First-principles data

PtGa (R-3m) / rev-vdW-DF2 / heat of formation -0.48 eV per atom; vs experiment: PtGa (P213): formation enthalpy = -115 kJ/mol, or -0.594 eV per atom (give or take 0.024, by direct synthesis calorimetry)
TaPt6Pb (P4/mmm) / LAK (remark: doubtful: it includes the strain energy of another functional's geometry) / heat of formation -0.37 eV per atom
Zr2TiAg3 (P4/mmm) / PBEsol / heat of formation -0.03 eV per atom
LiMgPtBi (F-43m) / RPA@r²SCAN / heat of formation -0.51 eV per atom
RuPt2AgAl4 (Pmmm) / PBEsol / heat of formation -0.69 eV per atom
antiperovskite Lu3AlC (Pm-3m) / r²SCAN / heat of formation -0.60 eV per atom
Ba2GeO2S2 (P21/m) / PBEsol / heat of formation -2.06 eV per atom
YCu3B2 (P6/mmm) / r²SCAN / heat of formation 0.02 eV per atom
KCdPS4 (I-4) / HSE06 / heat of formation -0.69 eV per atom
Cu5Fe (Cmmm) / OFR2 (remark: doubtful: it includes the strain energy of another functional's geometry) / heat of formation 0.12 eV per atom
KAg2AsO4 (I222) / PBEsol / heat of formation -1.03 eV per atom
Au5NiAs (P4/mmm) / MACE-MPA-0 (machine-learned potential) / heat of formation 0.14 eV per atom
Sn2LaPt (Cmcm) / BEEF-vdW / heat of formation -0.78 eV per atom
CuNi5Al2 (I4/mmm) / PBEsol / heat of formation -0.43 eV per atom
Co2AuSn (P4/mmm) / PBEsol / heat of formation 0.08 eV per atom
SrHfSn2O6 (F-43m) / PBEsol / heat of formation -2.38 eV per atom
CoNiAg2 (P-6m2) / AM05 (remark: doubtful: it includes the strain energy of another functional's geometry) / heat of formation 0.39 eV per atom
SrGeF6 (Fm-3m) / rev-vdW-DF2 / heat of formation -3.07 eV per atom
LuPd3Au (P1), P1 order with 44% unlike pairs / r²SCAN / heat of formation -0.69 eV per atom
RbRuO3 (R-3m) / PBEsol / heat of formation -1.30 eV per atom
TiFeGe (P6_3/mmc) / rSCAN (remark: doubtful: it includes the strain energy of another functional's geometry) / heat of formation -0.28 eV per atom
BaMgGa4 (P6/mmm) / LDA (remark: doubtful: it includes the strain energy of another functional's geometry) / heat of formation -0.36 eV per atom
LaMn2SiN (Cmcm) / r²SCAN / heat of formation -0.92 eV per atom
Ga3AlBSb5 (R3m) / PET-OMAD-S (machine-learned potential) / heat of formation 0.07 eV per atom
Hf4FeZn3 (P4/mmm), spin-polarized, FM / HSE06 (remark: doubtful: it includes the strain energy of another functional's geometry) / heat of formation -0.13 eV per atom
TiPbSe (P4/nmm) / LDA / heat of formation -0.34 eV per atom
MgCdBe2S4 (P3m1) / WC / heat of formation -0.96 eV per atom
Ag2HgSnS2Se2 (Amm2) / PBEsol / heat of formation -0.22 eV per atom
Sc5TiRu8In2 (P2/m) / N12 / heat of formation -0.42 eV per atom
InB2N2Sb (P3m1) / RPA@r²SCAN / heat of formation 0.44 eV per atom
AlBNAs (P3m1) / HSE06 (remark: doubtful: it includes the strain energy of another functional's geometry) / heat of formation -0.15 eV per atom
Sc2Ta2BC2 (P1) / PBEsol / heat of formation -0.51 eV per atom